| compound | symmetry | case | method | remark | result | measured |
|---|---|---|---|---|---|---|
| tetragonal HoAgTe₂ | P4̄2₁m, #113 | - | derived from a search for surface states (r2SCAN+rVV10) | 4f levels left out | share of the crystal's semilocal gap that the face keeps 100 % | - |
| VNi27Si26 | Pm-3m | - | r2SCAN meta-GGA | - | density 6.62 g/cm³; energy above competing phases 222 meV/atom; cohesive energy 4.92 eV/atom; states at Fermi level 0.28 per eV per atom | - |
| monoclinic Y₄CoSe₃ | P2/c, #13 | - | r2SCAN meta-GGA | - | formation energy -1.6 eV/atom | - |
| monoclinic RbAg₃S₂ | C2/m, #12 | - | r2SCAN meta-GGA | - | volume 23 Å³/atom | volume = 23.08 Å³/atom (diffraction) |
| orthorhombic ZrMoMn | Imma, #74 | (103) face | r2SCAN meta-GGA | - | surface energy 2.3 J/m2 | - |
| pyrite-type cadmium peroxide | - | - | HSE06 hybrid DFT | - | calculated least direct gap 3.08 eV; calculated band gap with spin-orbit coupling 3.06 eV; density 6.38 g/cm³; energy above competing phases 177 meV/atom | - |
| cubic Pt₂Cd | Fd3̄m, #227 | (111) face | r2SCAN+rVV10 | - | surface energy 1.5 J/m2 | - |
| Pb3Bi(PO4)3 | Cc | (11-1) surface | r2SCAN meta-GGA | - | surface energy 0.6 J/m2 | - |
| tetragonal TiSnO₄ | P4̄2₁m, #113 | - | r2SCAN+U | - | density 5.66 g/cm³; energy above competing phases 37 meV/atom | - |
| Ta5Al3C | P63/mcm | (10-10) surface | r2SCAN meta-GGA | - | adsorption energy of F by r2SCAN -1.724 eV | - |
| CaFe2O4-type BaDy₂O₄ | - | - | r2SCAN meta-GGA | - | formation energy -3.6 eV/atom | - |
| hexagonal Lu₂OsIr₃ | P6₃/mmc, #194 | - | r2SCAN meta-GGA | - | spin polarisation of the current, negative for the minority spin 0.00 %; lowest plasma frequency of any direction 3.13 eV; highest plasma frequency of any direction 4.51 eV; resistivity times mean free path 12.9 10⁻¹⁶ Ω m²; resistivity times mean free path, along the best axis 8.8 10⁻¹⁶ Ω m²; resistivity times mean free path, along the worst axis 16.7 10⁻¹⁶ Ω m² | - |
| orthorhombic FeCo₂Sn₃ | Pmma, #51 | (010) face | r2SCAN meta-GGA | on the FeCo2Sn side of (010), O next to Fe, H to Co and Fe | barrier to splitting adsorbed H2O in r2SCAN 0.74 eV; barrier to splitting gaseous H2O in r2SCAN 0.43 eV; transition-state energy for splitting H2O in r2SCAN 0.431 eV | - |
| orthorhombic ScCrGe₂ | Pbam, #55 | - | r2SCAN+rVV10 | - | largest atomic moment 2.69 μB; magnetisation 0.00 T; size of the spin polarisation at Fermi level 0.00 %; lead of parallel spins over the best other order -123 meV per magnetic atom | - |
| SrPd2Al5 | Immm | (011) surface | r2SCAN meta-GGA | - | surface energy 1.3 J/m2 | - |
| rhombohedral NaSr₃NbO₆ | R3̄c, #167 | (112̄0) face | r2SCAN meta-GGA | - | ionization potential 3.8 eV | - |
| Rb2MgSnTe4 | I-42m | gap: HSE06, wavelength: 589, thickness: 500 | r2SCAN meta-GGA | - | calculated Kane energy of the transition across the least direct gap 0.00 eV | - |
| monoclinic Ag₈Hg₄FeGe₃O₁₆ | C2, #5 | - | HSE06 hybrid DFT | - | calculated band gap 1.2 eV | - |
| tetragonal TlNdTe₄ | P4/nbm, #125 | (001) face | r2SCAN+rVV10 | - | surface energy 0.3 J/m2 | - |
| triclinic V₂₅O₃₂ | P1, #1 | - | r2SCAN+U | - | density 4.98 g/cm³; energy above competing phases 11 meV/atom | - |
| Zr5In2C3 | R-3m | - | r2SCAN meta-GGA | - | volume 17 Å³/atom | - |
| ScPd6Sn | P4/mmm | - | r2SCAN meta-GGA | - | volume 16 Å³/atom | - |
| NdMn4Si2 | P42/mnm | temperature: 300 | r2SCAN meta-GGA | - | share of the heat-carrying phonons' scattering that is by four-phonon collisions at 300 K by the Boltzmann equation in r2SCAN 3.1 %; free path beyond which half of the heat is carried at 300 K by the Boltzmann equation in r2SCAN 39.5 nm | - |
| orthorhombic LaCu₃Al₂ | Cmmm, #65 | - | r2SCAN meta-GGA | - | volume 17 Å³/atom | - |